Simulation summary

Task: estimate the DFT (PBEsol) result for CdSnO3 (space group R32).
Answer: calculated bandgap energy 0.34 eV
Experiment gives CdSnO3 (Pnma) a band gap of 3.0 eV (powder).

Q: What does DFT (PBE) give for Al7PAs6 (space group Imm2) (+0.5% biaxial strain parallel to (001))?
A: The calculated bandgap energy is 1.44 eV.

Q: What does rSCAN give for GaAlN2 (space group R-3m) (at 12 GPa)?
A: The calculated bandgap energy is 3.32 eV.

Q: What does GFN1-xTB (tight binding) give for SnSi5N8 (space group R-3m)?
A: The calculated bandgap energy is 2.21 eV.